Simulation summary

| compound | space group | method | volume [Å³/atom] | expt. |
|---|---|---|---|---|
| BaSrHgBi2 intermetallic | #46 | GGA-PBEsol | 36.7 | - |
| tetragonal WO3 | #130 | PET-MAD-S 1.6 (machine-learned potential) | 13.6 | volume 13.74 Å³/atom (diffraction) |
| magnesium copper gold fluoride (Mg2CuAuF6) | #225 | PET-MAD-S 1.6 (machine-learned potential) | 11.8 | - |
| hafnium zirconium carbide (HfZrC2) | #166 | PET-OMAD-S (machine-learned potential) | 12.5 | - |
| D022 TaPd3 | I4/mmm | EAM (force field) | 15.7 | volume 15.01 Å³/atom (diffraction) |
| cubic TiS2 | - | PET-MAD-S 1.6 (machine-learned potential) | 19.6 | TiS2 (C2/m): volume 39.12 Å³/atom (diffraction) |
| Ga3Al3AsP5 | Cm | GGA-PBEsol | 20.7 | - |
| Ni2GeSi | #31 | PET-OMat-S (machine-learned potential) | 12.9 | - |
| HfZrSiGeO8 | #119 | MACE-MPA-0 (machine-learned potential) | 11.6 | - |
| tin lead selenide (SnPb3Se4) | #221 | MACE-MPA-0 (machine-learned potential) | 29.6 | - |
| tetragonal perovskite SrHfO3 | - | SevenNet-0 (machine-learned potential) | 13.9 | - |
| ruthenium cobalt silicide (RuCoSi2) | #4 | GGA-PBEsol | 11.9 | - |
| Al2Ga4P2As3Sb | #8 | GFN1-xTB (tight binding) | 23.4 | - |
| BaAu5 intermetallic | #191 | DFT-LDA | 21.6 | volume 21.23 Å³/atom (diffraction) |
| WGeSi | #107 | PET-MAD-S 1.6 (machine-learned potential) | 14.2 | - |
| GeSiN2 | #122 | DFT-LDA | 11.7 | - |
| wurtzite InP | - | r²SCAN | 25.7 | InP (F-43m): volume 25.27 Å³/atom (diffraction) |
| yttrium scandium tantalum oxide (YScTa2O8) | #5 | DFT-LDA | 11.2 | - |
| Hg3ZnSe2Te2 | #6 | GGA-PBEsol | 30.0 | - |
| thorium antimonide (ThSb2) | #129 | GGA-PBEsol | 28.6 | volume 28.97 Å³/atom (diffraction) |
| TiNbRu2 intermetallic | #123 | GGA-PBE | 15.3 | - |
| brookite (TiO2) | - | GGA-PBE | 11.0 | volume 10.72 Å³/atom (diffraction) |
| lanthanum yttrium oxide (LaYO3) | #156 | PET-OMat-S (machine-learned potential) | 15.2 | - |
| strontium hafnium titanium oxide (Sr2HfTiO6) | #38 | r²SCAN | 13.1 | - |